## Pb2CdBr6 [P-31m]
r2SCAN+rVV10 results
orientationally averaged effective hole mass (harmonic average): 0.800 m_e

## Hf3IrAu2Al3 [P-62m], under 12 GPa
LDA results
mean density of states in a window of roughly ±0.2 eV centred on EF: 0.455 states/eV per atom

## InSe [P63mc]
PET-OMat-S+D3(BJ) (machine-learned potential) results
C44: 9.47 GPa
ν (Hill average): 0.283

## Hf2CoPd3Ge3 [Amm2], on the lattice of Ti2CoPd3Ge3
HSE06 results
mean density of states in a window of roughly ±0.2 eV centred on EF: 0.382 states/eV per atom
degree of spin polarisation around EF: 2.27 %
maximum spin magnetic moment on a single atom: 2.035 μB

## YAgCuSn [F-43m], on the lattice of YAgCuPb
optPBE-vdW results
remark: doubtful
average Fermi velocity: 8.262 10⁵ m/s

## RbK2Ag3C6 [C2/m]
PBEsol results
mean atomic volume: 24 A^3/atom

## Ga8Te5Se3 [Pm], Pm ordering, 36% unlike pairs
HSE06+D3 results
calculated bandgap: 1.2 eV

## K4NiO4 [C2/m]
SCAN+rVV10 results
magnetization M: 0.2 μ_B/atom

## RbKCu2C4 [P-4m2]
PET-OMAD-S (machine-learned potential) results
mean atomic volume: 23 A^3/atom

## LaAgZn2Si [Imm2]
r2SCAN results
ΔHf: -0.5 eV atom⁻¹

## C4O6 [P21/c]
PBEsol+D3(BJ) results
remark: doubtful
orientationally averaged effective hole mass (harmonic average): 5.396 m_e

## PbC2O4 [C2/c]
HSE06 results
calculated bandgap: 4.2 eV

## Cd2Mn2SSe3 [P1], +2.4% axial strain in the [001] direction
PBEsol+SOC results
magnetization M: 0.0 μ_B/atom

## YNiCuZn [R3m], +1% axial strain in the [11-20] direction
SOGGA11 results
mean atomic volume: 19 A^3/atom

## B1 aluminium nitride, -1% axial strain in the [110] direction
PET-MAD-S 1.6 (machine-learned potential) results
mean atomic volume: 8 A^3/atom
observed: unstrained AlN (P63mc): volume 10.43 Å³/atom (diffraction)

## Mn4AuC2As [P-6m2]
PET-OMat-S (machine-learned potential) results
ΔHf: -0.1 eV atom⁻¹

## NbPt2SSe5 [P3m1], under 2 GPa
LDA results
mean density of states in a window of roughly ±0.2 eV centred on EF: 0.348 states/eV per atom

## Pu4As3P [Pm-3m]
AM05 results
magnetization M: 2.5 μ_B/atom

## BaNb6O16 [Amm2]
r2SCANh results
calculated lowest direct band-gap energy E_dir: 3.651 eV

## Mn2CoInN [P4/mmm]
PBEsol+DMFT results
maximum long-time d-shell magnetic moment in the paramagnetic phase: 2.163 μB
largest instantaneous d-electron local moment: 2.753 μB

## Ca2Zn4AlGa3 [C222], fixed Ca2Zn4AlSn3 cell
PBEsol results
mean density of states in a window of roughly ±0.2 eV centred on EF: 0.405 states/eV per atom

## PbS (lead sulphide) [I4/mmm]
PBEsol results
calculated bandgap: 0.2 eV
observed: PbS (Fm-3m): band gap 0.41 eV (bulk)

## La3RuSn [Pm-3m], under 4 GPa
HSE12s results
mean atomic volume: 30 A^3/atom

## Li2Ga2S3Te [C2]
vdW-DF3-opt2 results
calculated bandgap: 2.4 eV